First-principles data

CsBeBN2 (No. 69)
functional: HSE06
theoretical least direct gap: 3.23 eV

wurtzite MgTe
functional: r²SCAN
volume: 33.8 Å³/atom
experiment: volume = 33.00 Å³/atom (diffraction)

Ti7N8 (No. 225), compare: mixture
functional: LDA
volume in LDA: 9.47 Å³ per atom
formation energy in LDA: -1.994 eV per atom

CuAlTe2 (No. 26)
functional: HSE06
theoretical least direct gap: 1.71 eV
experiment: CuAlTe2 (chalcopyrite, I-42d): band gap = 2.06 eV (300 K)

Al2O3: α-Al2O3 with 1 N added and 3 O removed, in charge state +1, structure 5cd89a
functional: our DFT code (PBEsol)
energy from the start: -0.37 eV

SiC: 4H-SiC with 2 Al, 1 C and 1 N added, and 2 Si removed, in charge state −2, structure 214ebe
functional: r²SCAN
energy from the start: -1.26 eV

BaHg2ZnS4 (No. 23)
functional: r2SCAN+rVV10
volume: 24.9 Å³/atom

CaAgSi (No. 44)
functional: r²SCAN
volume: 20.5 Å³/atom

ErCoGe2 (No. 63)
functional: r²SCAN
remark: 4f moments left out
net moment: 0.00 μB/atom

InAs grown at 500 °C with anion share 1, incorporating 47% GaAs and 10^19.3 magnesium atoms per cm³
functional: VASP (PBEsol with hybrid band edges)
remark: in holes, at the solubility limit
log10 of the doping limit per cm³: 18.07

cadmium–oxygen complex in GaN
functional: VASP (PBE+U)
level above the valence edge: 0.2062 eV
log10 of the hole capture coefficient: -6.48 cm³/s
radiative electron capture coefficient: 4.98 10⁻¹³ cm³/s

PbCdI4 (C2/m)
functional: r2SCAN+rVV10
energy of formation: -0.71 eV/atom

omega-WB2, (10-10) face
functional: r²SCAN
surface energy: 2.97 J/m2

Th2PtSi3 (No. 44)
functional: r2SCAN+rVV10
energy of formation: -1.05 eV/atom

Rb2CF6 (P-4)
functional: HSE06
theoretical band gap: 6.87 eV

YWTc2 (No. 225), (110) face
functional: r2SCAN+rVV10
work function: 3.91 eV

cation-first junction between AlGaP2 and underlying GaInAs2 held at −1% strain
functional: PBEsol
size of the barrier's strain: 6.61 %

Na3MgSbTe (No. 129)
functional: r2SCAN+rVV10
theoretical band gap: 1.96 eV

CsB4CN3 (No. 63)
functional: r²SCAN
volume: 15.2 Å³/atom

GaSb, doped with 10^20.21 cm⁻³ Zn, grown at 700 °C with anion share 0.3
functional: VASP (PBEsol)
log10 of the holes per cm³: 20.21
acceptor level: 0.0105 eV
log10 of the compensating charge per cm³: 16.06
supersaturation: -0.308 eV

ErLuCl6 (No. 15)
functional: HSE06
remark: 4f levels left out
theoretical least direct gap: 6.15 eV

VCr2C2 (Cmcm)
functional: r²SCAN
net moment: 0.00 μB/atom

RbScO2 (No. 166)
functional: GW (G0W0 from r2SCAN)
theoretical band gap: 5.78 eV

CoSbTe (No. 14), (001) face, spin-restricted
functional: r2SCAN+rVV10
surface energy: 0.89 J/m2

RaNi2As2 (No. 139), (102) face, spin-restricted
functional: r²SCAN
work function: 3.63 eV

Ca/3-layer ZnS/GaP(110) stack
functional: our DFT code (PBE)
electron barrier: 1.42 eV
log10 of the density of mid-gap states: 12.65 per eV and cm²
work of separation: 1.03 J/m²

In knocked out of GaAs at +1.5% strain
functional: VASP (LDA)
displacement threshold: 10.1 eV
energy of the Frenkel pair: 4.63 eV
barrier against return: 0.304 eV
pair's relaxation volume: -2.47 Å³

Na2Be3S4 (No. 115), point defect P_{S}
functional: r2SCAN, against HSE06's band edges
dopant's acceptor level above the valence-band top: 1.05 eV
defect's deepest level, from the nearer band edge: 1.05 eV

LaRh (Cmcm)
functional: r2SCAN+rVV10
net moment: 0.00 μB/atom

YRhSb (Pnma)
functional: r²SCAN
volume: 21.2 Å³/atom

LiPbF3 (No. 160), (11-20) face
functional: r²SCAN
surface energy: 0.45 J/m2

NaAlMo2O8 (C2/c)
functional: r²SCAN
energy of formation: -2.40 eV/atom